Simulation summary

orthorhombic SnGeSSe in Pmc2₁ by LDA -> hole mass (harmonic mean over directions) 0.461 m_e, shear modulus (Hill average) 26.50 GPa, Young's modulus (Hill average) 65.68 GPa, Poisson's ratio (Hill average) 0.239
orthorhombic Nb₃V₂N₅ in Amm2 by GGA-PBEsol -> calculated band gap 0.00 eV
Sc2OSeTe in R3m, (11-20) surface, 3.7 Å film by PET-OMAD-S (machine-learned potential) -> surface energy 0.52 J/m2
tetragonal CuSnO₂ in P4mm, isolated sheet, layer number N = 1 by PBE+D3(BJ) -> formation energy -0.71 eV/atom
monoclinic Ni₂Cu₅ in C2/m by MEAM (force field) -> volume 11.5 Å³/atom
orthorhombic HfWTi₂O₈ in Cmm2 by LDA -> density of states within about 0.4 eV of the Fermi level 0.501 states/eV per atom, spin polarisation near the Fermi level 8.09 %, largest spin moment on one atom 0.194 μB
monoclinic NbTe₂(010) in C2/m, 7.2 Å thick film by GGA-PBE -> work function 5.07 eV
monoclinic MgZn₃Sn₂O₈ in Pm by GGA-PBE -> calculated band gap 1.34 eV
tetragonal Ga₂InPAs₂(100) in I4̄m2, 8.1 Å thick film by GGA-PBEsol -> mean distance to the nearest neighbour 2.431 Å, distance between the film's outermost nuclei 6.741 Å, shortest distance between two atoms 2.334 Å
monoclinic W₂SSe₃ in C2/m, isolated sheet, layer number N = 1 by PBE+D3(BJ) -> cleavage energy 0.57 J/m2
rhombohedral GaF₃ by GGA-PBE -> lattice constant a 5.103 Å, lattice constant c 13.29 Å; vs measured: a = 5.012, c = 12.99 Å (293 K, diffraction)
rhombohedral Al₂AsSb(112̄0) in R3m, 8.4 Å thick film by GGA-PBE (remark: doubtful: it includes the strain energy of another functional's geometry) -> surface energy 0.55 J/m2
CsPbBrCl2 in P4/mmm by r²SCAN -> density 4.254 g/cm³, mean distance to the nearest neighbour 3.099 Å, lattice constant a 5.672 Å, lattice constant c 5.957 Å, mean distance from Cl to its 2 nearest neighbours 2.836 Å, mean distance from Br to its 2 nearest neighbours 2.978 Å
monoclinic ZrO2 in P21/c, (001) surface, 5.2 Å film by GGA-PBE -> ionization energy 7.07 eV
3R-MoS2 in R3m by CHGNet 0.3.0+D3(BJ) (machine-learned potential) -> volume 17.4 Å³/atom; vs measured: volume 17.68 Å³/atom (diffraction)
C15 HfFe₂ in Fd3̄m, substitutional Mn on the Fe site (MnFe), 25% Mn doping by GGA-PBE -> density of states within about 0.4 eV of the Fermi level 0.892 states/eV per atom, spin polarisation near the Fermi level 14.40 %, net spin moment of the cell 5.959 μB, largest spin moment on one atom 1.918 μB
M'-YTaO₄ by SevenNet-l3i5+D3(BJ) (machine-learned potential) -> volume 12.4 Å³/atom; vs measured: volume 12.25 Å³/atom (diffraction)
2H-MoSe₂ by HSE -> calculated widest gap near the Fermi level 1.227 eV, calculated gap between filled and empty levels 1.227 eV; vs measured: band gap 1.1 eV (2H, indirect, bulk)
Co3Cu2 in Immm, (001) surface, 12.1 Å film by EAM (force field) -> surface energy 2.28 J/m2
B3 AlAs(110), 6.0 Å thick film by MS2 -> calculated smallest direct gap 0.703 eV; vs measured: bulk AlAs (zinc blende, F-43m): smallest direct gap 3.03 eV (300 K)
orthorhombic NaPdPSe₄ in Fmmm, neutral native P interstitial (Pᵢ), simulation box of 28 atoms by GGA-PBEsol -> largest shift of a host atom 2.044 Å
trigonal W₂Mo₂S₅Se₃ in P3m1, neutral Mo vacancy (VMo) (site 1 of 2), simulation box of 36 atoms by PBE+D3(BJ) -> mean outward shift of the defect site's first shell of neighbours 0.071 Å, largest shift of a host atom 0.099 Å
rhombohedral Bi in R-3m, (11-20) surface, 6.9 Å film by GGA-PBE -> electron affinity 4.27 eV
trigonal AgCuAl₃(112̄0) in P3m1, 6.3 Å thick film by GGA-PBEsol -> work function 4.52 eV